DFT results

Ba1 Bi2 O6 (P-31m) by r²SCAN -> mean atomic volume 17.5 Å³/atom
Ag1 Cl6 Cs1 Sn1 (P312) by PBEsol -> elastic modulus C33 16.19 GPa, elastic modulus C44 5.77 GPa, Poisson's ratio (Voigt–Reuss–Hill average) 0.366, longitudinal sound velocity v_l (polycrystalline) 2.525 km/s, aggregate shear-wave velocity V_S 1.160 km/s, Debye temperature from elastic constants 120.8 K
Ca4 Mg1 Se5 (R-3m) by mBEEF (remark: doubtful: it includes the strain energy of another functional's geometry) -> formation energy -2.02 eV per atom
H1 K1 Sn1 (P2_1/m) by PBEsol -> formation energy -0.23 eV per atom
alpha-cristobalite silicon(IV) oxide by r²SCAN -> compression modulus 14 GPa [measured: bulk modulus = 11.5 GPa (single crystal, X-ray diffraction under pressure)]
Mo5 Nb2 W1 (I4/mmm) by PBEsol -> compression modulus 261 GPa
B19 MoIr, (001) biaxial strain, ε_∥ = +2%, ε_⊥ = 0 by MACE-MPA-0 (machine-learned potential) -> softest optical mode frequency at q = 0 (negative if unstable) 97.57 1/cm
Fe2InGe (Fm-3m) by WC (remark: not the ground state) -> calculated electronic band gap 0.00 eV
Si7 Sn1 (R3m) by HSE06 -> calculated E_g (direct) 1.079 eV
Al1 Ca3 (Pm-3m) by vdW-DF3-opt1 (remark: doubtful) -> N(E) within ~0.2 eV of E_F 1.452 states/eV per atom
Ca2 F6 Mg1 (P-31m), under uniaxial strain of +3% in the [0001] direction by HSE06 -> calculated electronic band gap 9.12 eV
ThOHBr (R-3m) by r²SCAN+D3(BJ) -> mean atomic volume 18.0 Å³/atom
B1 Co1 Zn1 (P4/nmm) by SCAN (remark: doubtful: it includes the strain energy of another functional's geometry) -> formation energy 0.00 eV per atom
strontium tin oxide (SrSnO3) (Imma) by HSE06 -> mean atomic volume 13.2 Å³/atom [measured: SrSnO3 (Pnma): volume = 13.07 Å³/atom (diffraction)]
Ca2 O8 Sn3 (C2/m) by mBEEF -> mean atomic volume 14.1 Å³/atom
Fe2 Ga2 Ge1 (C2/m) by optB86b-vdW (remark: not the ground state) -> magnetic moment 0.63 μ_B/atom
Hf1 Li1 Rh1 Si1 (F-43m) by LDA -> compression modulus 172 GPa
N4 Ta3 Zr1 (P-6m2), in the Ta3NbN4 lattice by r²SCAN -> electron-phonon resistivity at 300 K 25.5 μΩ cm
MgZn3Zr4Bi4 (I4mm) by r²SCAN -> volumetric mass density 8.466 g/cm³, mean nearest-neighbour (NN) spacing 2.934 Å, lattice constant a 6.216 Å, unit cell dimension c 14.43 Å, avg. distance from Mg to its 9 NNs 3.089 Å, avg. distance from Zn to its 9 NNs 3.032 Å
Nb2 S1 (P4/nmm) by rVV10 -> mean atomic volume 18.0 Å³/atom
Ru1 V2 (P-3m1) by HSE06 -> N(E) within ~0.2 eV of E_F 0.306 states/eV per atom, G_VRH 120.6 GPa, VRH Young's modulus 314.9 GPa, elastic modulus C11 420.6 GPa, elastic modulus C12 181.1 GPa, elastic modulus C13 208.2 GPa
Mg2 O3 Sr1 (Immm) by r²SCAN+D4 -> ε_s 13.9
alpha-beryllium monoxide, under uniaxial strain of +1% in the [1-100] direction by GW (G0W0 from HSE06) -> calculated electronic band gap 11.13 eV [measured: unstrained BeO (bromellite, P63mc): band gap = 10.2 eV]
L10 iron platinum, under uniaxial strain of +2% in the [100] direction by r²SCAN -> magnetic moment 1.81 μ_B/atom [measured: unstrained FePt (P4/mmm): net moment = 1.7 μB/atom]